Calculated properties

At the B3LYP level, Ca2NI (P63/mmc, No. 194) (+2% isotropic strain within the (10-10) plane) shows a calculated band gap of 3.77 eV.
According to HSE06, TiNbWAl (P4mm, No. 99) (pressure: 2.5 GPa) has a calculated band gap of 0.00 eV.
According to vdW-DF2, Zr2WV3 (R-3m, No. 166) has a calculated band gap of 0.00 eV.
At the DD-r2SCANH level, Ga4AlP4As (Imm2, No. 44) (-1.6% isotropic strain within the (010) plane) shows a calculated band gap of 2.05 eV.
According to HISS, Ca2Pb3O8 (C2/m) (at 5 GPa) (remark: doubtful: the k-points may have missed a band edge, or a crossing of bands) has a calculated band gap of 3.39 eV.
According to CAM-B3LYP, Rb4AuI3 (Cmmm, No. 65) has a calculated band gap of 6.50 eV.
At the r²SCAN level, platinum (Fm-3m, No. 225) shows a calculated band gap of 0.00 eV. In experiments on it, the band gap is 0 eV (a metal, no gap).
According to HSE06, Ag3AuSe2 (R-3m, No. 166) has a calculated band gap of 2.40 eV. Experiment gives Ag3AuSe2 (I4132) a band gap of 0.9 eV (powder, diffuse reflectance).
At the HSE06 level, InBiTa2O8 (P-1, No. 2) (-1.6% isotropic strain within the (001) plane) shows a calculated band gap of 4.50 eV.
According to HSE06, Au3TaSe2Te2 (Cmm2, No. 35) (at the lattice parameters of Ag3TaSe2Te2) has a calculated band gap of 1.28 eV.
At the WC level, Zr4Al3 (P6/mmm, No. 191) shows a calculated band gap of 0.00 eV. When it is measured, the band gap is 0 eV (metallic, no gap).
According to PBEsol, Sc2InN3 (Immm) has a calculated band gap of 1.07 eV.
According to GW (G0W0@r2SCAN), TiIrMgAl (F-43m, No. 216) has a calculated band gap of 1.39 eV.
According to PBEsol, WC-type niobium mononitride (P-6m2, No. 187) (+2.4% shear, axes [11-20] and [0001]) has a calculated band gap of 0.00 eV. In experiments on unstrained NbN (phase not stated), the band gap is 0 eV (a metal, no gap).
At the HISS level, PdPtAgGa (I4/mmm) (+2% biaxial strain in the (001) plane) shows a calculated band gap of 0.00 eV.
At the DD-PBE0 level, CsSrH2F (P4/mmm, No. 123) (at the lattice parameters of CsCaH2F) shows a calculated band gap of 4.82 eV.
At the HSE06 level, Sr2Pt2In (Immm, No. 71) shows a calculated band gap of 0.00 eV.
At the HSE06 level, TaRh2 (Cmcm, No. 63) (-3.6% isotropic strain within the (010) plane) shows a calculated band gap of 0.00 eV.
At the PBEsol level, BePbSb2 (I-42d) (+2% biaxial strain in the (100) plane) shows a calculated band gap of 0.00 eV.
At the r2SCAN+D3(BJ) level, Ca2AuO2Br (R-3m, No. 166) (-1.5% isotropic strain within the (0001) plane) shows a calculated band gap of 3.34 eV.
At the HSE06 level, Si2Te (Cmcm, No. 63) shows a calculated band gap of 0.00 eV.
At the DD-RSH-CAM level, wurtzite cadmium selenide (pressure: 1 GPa) shows a calculated band gap of 1.77 eV. Experiment gives CdSe (P63mc) a band gap of 1.75 eV (n-type).
At the DD-RSH-CAM level, yttrium oxytelluride (I4/mmm, No. 139) (pressure: 5 GPa) shows a calculated band gap of 1.93 eV.
At the PBEsol level, Al3GaP2As2 (Amm2) (-0.8% uniaxial strain along [100]) shows a calculated band gap of 1.06 eV.
At the DD-r2SCANH level, KTlO2 (P-3m1, No. 164) shows a calculated band gap of 2.70 eV.
At the TASK level, Rb2MgZnSTe2 (Cm, No. 8) (at the lattice parameters of K2MgZnSTe2) shows a calculated band gap of 3.56 eV.
At the DD-RSH-CAM level, monoclinic Ba2BiTaO6 (+3% isotropic strain within the (100) plane) shows a calculated band gap of 4.18 eV. As measured, Ba2BiTaO6 (R-3) has a band gap of 3.2 eV (film, 40 nm, optical absorption).
According to PBEsol, Ir6Zn3ZrAl2 (Immm, No. 71) (-0.75% isotropic strain within the (100) plane) has a calculated band gap of 0.00 eV.
At the HSE06 level, LaPdAs (Pnma) (on the lattice of YPdAs) shows a calculated band gap of 0.00 eV.
According to LDA, GaAl5P6 (P-4m2, No. 115) has a calculated band gap of 1.44 eV.
At the HSE06+D3(BJ) level, zirconium nitride iodide (P4/nmm, No. 129) shows a calculated band gap of 2.66 eV.
At the evGW@r2SCAN level, GaAl2Sb3 (I-4m2, No. 119) (remark: doubtful: the pseudopotential, basis or grid may have caused an error) shows a calculated band gap of 1.55 eV.